Calculated properties

1. anti-ThCr2Si2-type Gd$_{2}$BiO$_{2}$, ε$_{biax}$ = -2% in the (001) plane: BLYP+U DOS within ~0.2 eV of E$_{F}$ 0.125 states/eV per atom, spin polarization near the Fermi level -0.96 %, maximum local spin moment 6.847 μB
2. NbCo2B4 (Immm): optB88-vdW mean atomic volume 8.5 Å3/atom
3. MgSn$_{5}$ (P-62m, #189): HISS DOS within ~0.2 eV of E$_{F}$ 0.486 states/eV per atom
4. Ti$_{3}$Nb$_{3}$Au$_{2}$ (R32, #155): DFT-r2SCAN E$_{f}$ -0.31 eV/atom
5. Mg$_{3}$Ca (P6$_{3}$/mmc, #194), using the Mg$_{3}$Y cell parameters: DFT-r2SCAN DOS within ~0.2 eV of E$_{F}$ 0.564 states/eV per atom
6. Sc$_{2}$PSe (P4/mmm, #123): TPSS E$_{f}$ -1.70 eV/atom
7. SrCd$_{2}$Bi$_{2}$ (P-3m1, #164): DFT-HSE06 lowest Γ-point phonon frequency excluding acoustic modes (imaginary reported as negative) 35.92 1/cm
8. Ag$_{3}$PS$_{4}$ (Pmn2$_{1}$, #31), ε$_{biax}$ = +1.5% in the (001) plane: DFT-r2SCAN mean atomic volume 21.6 Å3/atom [experimental value: unstrained Ag3PS4 (Pmn21): volume = 21.32 Å³/atom (diffraction)]
9. GaMoO$_{4}$F (P4/nmm, #129): DFT-HSE06 a-axis lattice constant 6.767 angstrom, c lattice constant 4.020 angstrom, ρ$_{calc}$ 4.486 g/cm^3, mean distance to the closest neighbouring atom 1.802 angstrom, distance from molybdenum to the closest atom in its first coordination shell 1.748 angstrom, maximum distance from Mo to its first-shell neighbors 1.748 angstrom
10. ScHf$_{5}$ (P-62m, #189): DFT-HSE06 mean atomic volume 23.0 Å3/atom
11. Zr$_{2}$NiAl$_{8}$ (P4/mmm, #123): r²SCAN+SOC mean atomic volume 16.4 Å3/atom
12. GeS$_{2}$ (Fdd2, #43), shear strain of +4.5% between the [001] and [010] directions: PET-OMAD-S (machine-learned potential) ΔE vs. the undeformed cell 1.030 meV per atom, stress in shear 0.257 GPa
13. TlAlS$_{2}$ (I-4m2, #119): DFT-HSE06 calculated bandgap 2.32 eV
14. BGa$_{4}$P$_{4}$Sb (R3m, #160): PET-MAD-S 1.6 (machine-learned potential) lowest Γ-point phonon frequency excluding acoustic modes (imaginary reported as negative) 47.17 1/cm
15. RbK3Zn2Se4 (Cm): DFT-PBEsol mean atomic volume 29.4 Å3/atom
16. WC-type RuB, ε$_{biax}$ = +2% in the (10-10) plane: DFT-r2SCAN mean atomic volume 10.3 Å3/atom
17. AlB$_{3}$As$_{4}$ (R3m, #160): SCAN+rVV10 mean atomic volume 15.7 Å3/atom
18. CsAgPbF$_{6}$ (P312, #149): DFT-PBEsol lowest Γ-point phonon frequency excluding acoustic modes (imaginary reported as negative) 35.28 1/cm
19. GaAl2P2Sb (Imm2), on the lattice of GaAl2P2As: GW (G₀W₀@r²SCAN) calculated bandgap 1.56 eV
20. Ba$_{3}$SrHf$_{4}$O$_{12}$ (Amm2, #38), ε$_{biax}$ = +2.4% in the (001) plane: DFT-r2SCAN ΔE vs. the undeformed cell 16.05 meV per atom, mean in-plane stress σ$_{∥}$ (positive = tensile) 7.299 GPa
21. LiCd$_{2}$GaS$_{4}$ (I-42m, #121), under biaxial strain of +3% in the (001) plane, other dimensions fixed: PET-OMat-S (machine-learned potential) ΔE vs. the undeformed cell 12.05 meV per atom, mean in-plane stress σ$_{∥}$ (positive = tensile) 2.584 GPa
22. Gd$_{4}$P$_{3}$Sb (Cmmm, #65): DFT-PBEsol E$_{f}$ -1.49 eV/atom
23. CdZnAlIn$_{3}$O$_{8}$ (R3m, #160): DFT-PBEsol (remark: doubtful) directionally averaged hole effective mass (harmonic mean) 1.287 mₑ
24. LaCuSi (P-6m2): r²SCAN-L DOS within ~0.2 eV of E$_{F}$ 0.684 states/eV per atom, ⟨v$_{F}$⟩ 2.353 10⁵ m/s